Computed values

DFT-PBE run on Re4Te7S [Cm] (remark: doubtful: it includes the strain energy of another functional's geometry) finished: heat of formation = 0.02 eV per atom
DFT-PBE run on HfGeTa2O8 [Pmm2] (remark: doubtful: it includes the strain energy of another functional's geometry) finished: heat of formation = -2.56 eV per atom
SevenNet-0 (machine-learned potential) run on SnSi4Ge5 [Imm2] finished: heat of formation = 0.02 eV per atom
DFT-r2SCAN run on Li4AgF5 [I4/mmm] (remark: doubtful: it includes the strain energy of another functional's geometry) finished: heat of formation = -2.67 eV per atom
rSCAN run on SiGe [R-3m] finished: heat of formation = 0.02 eV per atom
DFT-PBE run on In4O4TeSe [Cmmm] (remark: doubtful: it includes the strain energy of another functional's geometry) finished: heat of formation = -0.83 eV per atom
PET-OMAD-S (machine-learned potential) run on Mo6AgPt [Pm-3] finished: heat of formation = 0.12 eV per atom
DFT-PBE run on YMnO3 [R3] (remark: not the ground state) finished: heat of formation = -2.61 eV per atom
DFT-PBE run on Nb4CN3 [Pmn21] finished: heat of formation = -1.01 eV per atom
DFT-r2SCAN run on MnP-type PtSi finished: heat of formation = -0.69 eV per atom [experiment: formation enthalpy = -120 kJ/mol, or -0.62 eV/atom (298.15 K)]
DFT-PBE run on Y12Fe6Pb [Im-3] finished: heat of formation = -0.11 eV per atom
SevenNet-l3i5 (machine-learned potential) run on In2Al2AsSb3 [Pmm2] finished: heat of formation = -0.19 eV per atom
MACE-MPA-0 (machine-learned potential) run on Fe5Co2 [C2/m] finished: heat of formation = -0.02 eV per atom
DFT-PBE run on AlAs [Cmcm] (remark: doubtful) finished: heat of formation = -0.22 eV per atom [experiment: AlAs (F-43m): formation enthalpy = -27.8 kcal/mol (298 K)]
revPBE run on Ti3Ni3SiGe2 [P-62m] finished: heat of formation = -0.69 eV per atom
PBE+D2 run on AlB3N3Sb [Pmm2] (remark: doubtful: it includes the strain energy of another functional's geometry) finished: heat of formation = -0.10 eV per atom
DFT-PBE run on NiCo2Al2 [P3m1] (remark: doubtful) finished: heat of formation = -0.23 eV per atom
SevenNet-l3i5 (machine-learned potential) run on Sr3Ti2PbO9 [P4/mmm] finished: heat of formation = -2.60 eV per atom
revTPSS run on Hf3Nb3C2N4 [Cm] (remark: doubtful: it includes the strain energy of another functional's geometry) finished: heat of formation = -1.34 eV per atom
MACE-MPA-0 (machine-learned potential) run on tetradymite-type Sb2SeTe2 [R-3m] (remark: doubtful: it includes the strain energy of another functional's geometry) finished: heat of formation = -0.19 eV per atom
DFT-PBE run on SrMn6B4 [P-3m1] finished: heat of formation = 0.10 eV per atom
PBE+D3(BJ) run on Zn2AsBr [P2] finished: heat of formation = -0.36 eV per atom
DFT-r2SCAN run on CuGeAs [F-43m] finished: heat of formation = 0.18 eV per atom
PBE+U run on La4CoZnO8 [Cmmm] finished: heat of formation = -3.11 eV per atom